[r2SCAN+D4] ThIBr [R3m, rhombohedral]: calculated E_gap = 0.2 eV
[HSE] K2PoTe2 [Cmce, orthorhombic]: calculated E_gap = 1.0 eV
[r2SCAN+rVV10] Cs2KAs [P4/nmm, tetragonal]: density = 4.17 g/cm3, decomposition energy (negative if stable) = -3 meV atom⁻¹, cohesive energy of the solid = 1.86 eV atom⁻¹
[r²SCAN] Sc2C [P-3m1, trigonal] (remark: the magnetic order is undecided): Fermi-level spin polarization magnitude = 42 %
[r²SCAN] GdRhPb [P-62m, hexagonal]: density = 11.67 g/cm3, decomposition energy (negative if stable) = -101 meV atom⁻¹, cohesive energy of the solid = 4.81 eV atom⁻¹, N(EF) = 0.60 per eV per atom
[r2SCANh] CaCuN [P42/mmc, tetragonal]: calculated Eg^dir = 1.21 eV, density = 4.30 g/cm3, decomposition energy (negative if stable) = -74 meV atom⁻¹
[PET-MAD, harmonic (on a structure that the potential relaxed and DFT didn't)] Ca5Si2N6 [Cm, monoclinic]: lowest Γ-point optical phonon frequency from a machine-learned potential (negative if imaginary) = 106 cm⁻¹, ML-potential frequency of the top Gamma-point phonon excluding the LO shift = 814 cm⁻¹, phonon ω_min over cell-doubling q (ML potential, < 0 if imaginary) = 69 cm⁻¹, imaginary soft-mode frequency from an ML potential (most negative value, 0 if none) = 0 cm⁻¹, maximum phonon frequency (machine-learning potential) = 865 cm⁻¹, average vibrational frequency calculated with a machine-learned force field = 389 cm⁻¹
[r2SCAN+rVV10] Mn2OF3 [C2/m, monoclinic]: maximum local moment m_max = 3.87 μ_B, μ_0M_s = 0.00 T, magnetic energy difference ΔE = E_other − EFM (lowest-energy other order) = -29.3 meV per magnetic atom
[HSE] AlVO4 [P-1, triclinic]: calculated Eg^dir = 4.75 eV
[r2SCAN+U] K4V13O8F14 [Cmmm, orthorhombic]: ΔEf = -2.6 eV atom⁻¹
[r2SCAN+D4] C2H3N2Cl2 [P-1, triclinic]: density = 1.71 g/cm3
[HSE06+D3] BaGeOTeSe [P212121]: average volume per atom = 26 Å^3/atom
[r²SCAN] NiAs-type CoS [P63/mmc, hexagonal]: average volume per atom = 13 Å^3/atom [measured: volume 12.66 Å³/atom (diffraction)]
[r²SCAN] quartz-type BPO4: average volume per atom = 10 Å^3/atom [measured: volume 9.48 Å³/atom (diffraction)]
[r2SCAN+U] Li2CoCl4 [Fd-3m, cubic]: density = 2.58 g/cm3, decomposition energy (negative if stable) = 18 meV atom⁻¹
[r²SCAN] CsNaS [P63/mmc, hexagonal]: bulk modulus K = 21 GPa